r2SCAN meta-GGA predicts that Na_Mo (site 1 of 2) in molybdenum mononitride [P63/mmc] (2.78% Na doping) has a cell length a of 2.850 angstrom, a unit cell dimension c of 11.38 angstrom, a mean distance between the dopant and its 6 nearest neighbours of 2.263 angstrom and a relative change in mean atomic volume of 0.186 %.
r2SCAN meta-GGA predicts that LuPd2Si2 [I4/mmm] has a cell length a of 4.076 angstrom and a unit cell dimension c of 9.936 angstrom.
r2SCAN meta-GGA predicts that In_Ir in Fe7Ir [P4/mmm] (1 of 4 replaced) has a cell length a of 4.119 angstrom, a unit cell dimension c of 5.811 angstrom, a mean distance between the dopant and its 8 nearest neighbours of 2.589 angstrom and a relative change in mean atomic volume of 0.965 %.
r2SCAN meta-GGA predicts that Pt7PdGe2Si6 [Pm] has a cell length a of 5.657 angstrom, a cell length b of 3.612 angstrom and a unit cell dimension c of 12.05 angstrom.
DFT (PBEsol) gives HoPd2Si2 [I4/mmm] a cell length a of 4.097 angstrom, a unit cell dimension c of 9.933 angstrom, a density of 8.646 g cm⁻³, an avg. NN distance rNN of 2.528 angstrom and a shortest interatomic distance of 2.323 angstrom. As measured, HoPd2Si2 (I4/mmm) has a = 4.16, c = 10.022 Å (diffraction).
r2SCAN meta-GGA gives Hf3CoSi3 [C2/m] a cell length a of 9.811 angstrom, a cell length b of 3.805 angstrom, a unit cell dimension c of 12.66 angstrom and a cell angle beta (conventional cell) of 110.5 deg.
r2SCAN meta-GGA predicts that Br_Se in MgZnSeTe [R3m] (1 of 16 replaced) has a cell length a of 4.280 angstrom, a unit cell dimension c of 21.06 angstrom, a mean distance between the dopant and its 4 nearest neighbours of 2.814 angstrom and a relative change in mean atomic volume of 0.788 %.
r2SCAN meta-GGA gives Ir_Ru in WRuNi2 [P4/mmm] (1 of 8 replaced) a cell length a of 3.640 angstrom, a unit cell dimension c of 3.780 angstrom, a mean distance between the dopant and its 12 nearest neighbours of 2.613 angstrom and a relative change in mean atomic volume of 0.251 %.